1. IrSb3 in Im-3, -1.6% biaxial strain in the (111) plane: r²SCAN cell volume per atom 25 Å3/atom [measured: unstrained IrSb3 (Im-3): volume = 24.76 Å³/atom (diffraction)]
2. Ruddlesden-Popper Ba2SnO4, -1.6% (001) biaxial strain: GGA-PBEsol calculated direct band gap 3.256 eV
3. tetragonal ordered Sc2TiMg0.5Zn0.5N in No. 139: r²SCAN (remark: without LO-TO splitting) ω_max(Γ) 541 cm⁻¹
4. ScAl4As5 in I-4: HSE cell parameter a 9.111 angstrom, lattice parameter c 5.790 angstrom, density ρ 3.645 g/cm³, mean nearest-neighbour distance 2.480 angstrom
5. cubic Na3ScO3 in No. 221: r²SCAN0 calculated direct band gap 4.623 eV
6. orthorhombic Rb2LiBi in No. 63: r²SCAN formation energy from the elements -0.5 eV per atom
7. TaAu6Al in P4/mmm, on the lattice of TaPt6Al: AM05 electronic DOS in a window of about ±0.2 eV centered on the Fermi energy 0.509 states/eV per atom
8. V3Ni in Pm-3n: GGA-PBEsol electronic DOS in a window of about ±0.2 eV centered on the Fermi energy 1.481 states/eV per atom
9. trigonal K3Ta2SbO9 in No. 164: MVS electron band mass 0.89 m0
10. PdCoO2 delafossite: HSE (remark: without LO-TO splitting) ω_max(Γ) 754 cm⁻¹ [measured: highest zone-centre phonon = 730 cm⁻¹ (delafossite, single crystal)]
11. trigonal HfSSe in No. 156, biaxially strained by -4.5% in the (0001) plane, cell otherwise fixed: LDA calculated E_g 0.0 eV
12. RbLi2Sb in Amm2: GGA-PBEsol calculated E_g 0.6 eV
13. CuPt-ordered InAlP2 in R3m, at 3 GPa: LDA calculated E_g 1.2 eV [measured: Al0.5In0.5P (alloy, F-43m): smallest direct gap = 2.61 eV (film, 6e+17 carriers per cm³, p-type cladding layer in laser structure, photoreflectance)]
14. orthorhombic ZnGa2SiAs2P2 in No. 42: r²SCAN+D4 cell volume per atom 21 Å3/atom
15. trigonal Ni9In2Sb in No. 164: HSE (remark: doubtful: the cell isn't fully relaxed) cell volume per atom 13 Å3/atom
16. orthorhombic KAlS2 in No. 40: LDA formation energy from the elements -1.4 eV per atom
17. tetragonal ZrIn2Zn in No. 139: GGA-PBEsol (remark: without LO-TO splitting) ω_max(Γ) 184 cm⁻¹
18. Ti2Sn2TeS3Se4 in P1: r²SCAN formation energy from the elements -0.7 eV per atom
19. rhombohedral Cd3MnSe4 in No. 160: PET-OMat-S (machine-learned potential) (remark: not the ground state) G_VRH 14.89 GPa, VRH Young's modulus 40.25 GPa, elastic stiffness c11 70.06 GPa, elastic stiffness c12 35.85 GPa, elastic stiffness c13 30.41 GPa, elastic stiffness c33 73.63 GPa
20. hexagonal HfNbCSn in No. 186: GGA-PBEsol resistivity ρ at 300 K 26 μΩ cm
21. Li2AlIrO4 in P2/m: PET-OMat-S (machine-learned potential) lowest zone-center optical phonon frequency (negative if imaginary) 118.5 cm⁻¹
22. Sc2Au3In2 in R-3m: MACE-MPA-0 (machine-learned potential) incompressibility 71 GPa
23. trigonal Mg2EuAs2 in No. 164, -0.5% (0001) biaxial strain: LDA net magnetization 1.4 μ_B/atom
24. tetragonal ordered KLiSe0.5Te0.5 in No. 99, uniaxially strained by +1.2% along [110]: r²SCAN+D3(BJ) cell volume per atom 27 Å3/atom
25. trigonal InLaPt2Al2 in No. 164: HSE elastic stiffness c33 124.6 GPa, elastic stiffness c44 38.92 GPa, VRH Poisson's ratio 0.332, v_L (polycrystal) 4.119 km/s, v_t (polycrystal) 2.066 km/s, Debye characteristic temperature from elastic data 253.4 K
26. In2Ga2As3P in R3m: HSE alloy formation enthalpy from the R-3m parent compounds InGaP2 and InGaAs2 0.917 meV atom⁻¹
27. orthorhombic V2Fe in No. 63: MACE-MPA-0 (machine-learned potential) G_VRH 75.05 GPa, VRH Young's modulus 199.4 GPa, VRH Poisson's ratio 0.329, v_L (polycrystal) 6.467 km/s, v_t (polycrystal) 3.267 km/s, Debye characteristic temperature from elastic data 470.9 K
28. NaLi3Br4 in Pm-3m: GGA-PBEsol (remark: doubtful) static relative permittivity 16
29. B2NP in P3m1, +2% biaxial strain in the (10-10) plane: LDA calculated E_g 0.0 eV
30. monoclinic Bi2S2Te in No. 12: PET-OMat-S+D3(BJ) (machine-learned potential) cell volume per atom 28 Å3/atom
31. LaCuS2 in P3m1, +1.5% shear strain between [0001] and [1-100]: HISS (remark: without LO-TO splitting) ω_max(Γ) 318 cm⁻¹
32. rhombohedral Hf2CTe in No. 166: r²SCAN-L cell volume per atom 18 Å3/atom